Simulation summary

With HISS, we obtain for orthorhombic La$_{2}$N$_{3}$OTa(100) (Immm) (slab thickness = 7.9 Å) a calculated E$_{g}$ (direct) of 2.416 eV.
With DFT (PBEsol), we obtain for double perovskite La$_{2}$O$_{6}$PtZn a calculated E$_{g}$ (direct) of 1.714 eV.
Calculations on a sheet of monoclinic V$_{2}$O$_{5}$ (vanadium pentoxide) (C2/m) (number of layers: 2) with HSE06+D3 yield a calculated E$_{g}$ (direct) of 3.758 eV. In experiments on bulk V2O5 (Pmmn), the smallest direct gap is 2.3 eV (powder, diffuse reflectance).
With HSE12, we obtain for trigonal CN$_{2}$O$_{2}$Y$_{2}$(11-20) (P-3m1) (slab thickness = 7.4 Å) a calculated E$_{g}$ (direct) of 4.459 eV.
With r2SCAN meta-GGA, we obtain for tetragonal La$_{2}$O$_{5}$Te$_{2}$Zr$_{2}$(101) (I4/mmm) (slab thickness = 4.1 Å) a calculated E$_{g}$ (direct) of 1.065 eV.
Calculations on the (110) surface of LaCN2F (P21/m) (9.4 Å film) with HSE06 hybrid DFT yield a calculated E$_{g}$ (direct) of 4.484 eV.
Calculations on ullmannite-type BiIrTe(001) (slab thickness = 13.0 Å) with r2SCAN meta-GGA yield a calculated E$_{g}$ (direct) of 0.379 eV.
Calculations on trigonal CdCl$_{6}$InRb (P312) with HISS yield a calculated E$_{g}$ (direct) of 5.718 eV.